Calculated properties

According to MACE-MPA-0 (machine-learned potential), PbTe3 (space group P4/nmm) has a lowest optical phonon at the zone centre (negative if imaginary) of 20.75 cm⁻¹.

According to optB88-vdW, Ag4Au5Zn (space group P2/m) has a density of states within about 0.2 eV of the Fermi level of 0.267 states/eV per atom.

According to r2SCAN meta-GGA, C3Cr5Ga2 (space group R-3m) (at p = 12 GPa) has a density of states within about 0.2 eV of the Fermi level of 0.848 states/eV per atom.

According to r2SCAN meta-GGA, GaHg2LiTe4 (space group I-42m) has a volume of 32.7 Å³ per atom.

According to rVV10, Br2H2Si (space group C2/c) (remark: doubtful) has a hole mass (harmonic mean over directions) of 2.515 m_e.

At the rev-vdW-DF2 level, Ge2SSe (space group Pmn21) ((010)-plane biaxial strain: +0.8%) shows a computed band gap of 0.97 eV. As measured, unstrained Ge2SSe (alloy, Pnma) has a band gap of 1.28 eV (optical absorption).

According to r2SCAN+rVV10, NiSTl (space group C2/m) has a volume of 20.2 Å³ per atom.

At the SevenNet-l3i5 (machine-learned potential) level, CrFe2Ni9 (space group P4/mmm) shows a volume of 11.1 Å³ per atom.

According to PET-OMat-S (machine-learned potential), BiHg2O6Sb (space group R-3) has a bulk modulus of 120 GPa.

At the WC level, B3Ru2 (space group P63/mmc) ([11-20], [0001] shear strain component = +3.38%) shows a density of states within about 0.2 eV of the Fermi level of 0.207 states/eV per atom.

According to rMGGAC, Ag3BiInSn3 (space group Pmm2) has a density of states within about 0.2 eV of the Fermi level of 0.415 states/eV per atom.

At the rSCAN level, TiInBr6 (space group R-3) shows a density of states within about 0.2 eV of the Fermi level of 0.342 states/eV per atom.

At the GLLB-SC level, β-InSe (at p = 1 GPa) shows a computed smallest direct gap of 1.081 eV. Experimentally, InSe (P63/mmc) at ambient pressure has a band gap of 1.34 eV (12 K, photoluminescence).

According to HSE06 hybrid DFT, AlLaOSi (space group P63mc) has a computed smallest direct gap of 1.516 eV and a hole mass (harmonic mean over directions) of 0.569 m_e.

According to PET-OMat-S (machine-learned potential), B2NbV (space group P-1) has a transverse speed of sound in a polycrystal of 5.450 km/s and an elastic Debye temperature of 819.0 K.

According to mBJ, BaO12Sc2Te4 (space group P-1) (remark: doubtful) has a mean electron mass of 2.22 electron masses.

At the DFT-LDA level, PPbPd5 (space group P4/mmm) shows a reflectance at 589 nm of 61.39 %, a refractive index at 589 nm of 3.140, an extinction coefficient at 589 nm of 3.923, a refractive index at 193 nm of 1.629 and an extinction coefficient at 193 nm of 1.748.

At the HSE06 hybrid DFT level, AsPSc2 (space group R-3m) shows a density of states within about 0.2 eV of the Fermi level of 0.084 states/eV per atom.

At the PBEsol+SOC level, CuMo4Ti (space group F-43m) shows a density of states within about 0.2 eV of the Fermi level of 1.245 states/eV per atom.

At the PET-OMAD-S (machine-learned potential) level, CIn2Zr2 (space group R-3m) shows a shear modulus (Hill average) of 29.30 GPa, a Young's modulus (Hill average) of 79.60 GPa, an elastic constant C11 of 176.2 GPa, an elastic constant C12 of 49.45 GPa, an elastic constant C13 of 44.04 GPa and an elastic constant C33 of 217.3 GPa.

At the LAK level, Ge2TiV (space group Pmm2) ((100)-plane biaxial strain: +3%) shows a computed band gap of 0.00 eV.

At the TM level, SnYZn (space group P63/mmc) shows a density of states within about 0.4 eV of the Fermi level of 0.209 states/eV per atom.

According to PBEsol+D3(BJ), CdCu2S2Se2Si (space group C2) ([100], [010] shear strain component = +0.75%) has a computed smallest direct gap of 0.548 eV.

According to HSE06 hybrid DFT, Ca2IrSm (space group Cmcm) has a net moment of 1.56 μB per atom.